First-principles data

[GGA-PBEsol] L21 Ni2VGa: unit cell dimension a = 5.723 Å; vs observed: a = 5.806 Å (diffraction)
[BEEF-vdW] orthorhombic Ba2 In1 Sm1 Te5 (Cmc21): unit cell dimension a = 4.635 Å, b lattice parameter = 20.770 Å, c-axis lattice parameter = 14.453 Å; vs observed: a = 4.535, b = 20.151, c = 14.086 Å (153 K, diffraction, on the paper's own axes)
[revTPSS] orthorhombic O3 Se1 Zn1 (Pbca): unit cell dimension a = 6.230 Å, b lattice parameter = 12.031 Å, c-axis lattice parameter = 7.362 Å; vs observed: a = 6.225, b = 11.976, c = 7.188 Å (diffraction, on the paper's own axes)
[PBE+D3] rhombohedral Na2 O11 Ta4 (R-3c): unit cell dimension a = 6.227 Å, c-axis lattice parameter = 36.780 Å; vs observed: a = 6.209, c = 36.609 Å (natrotantite)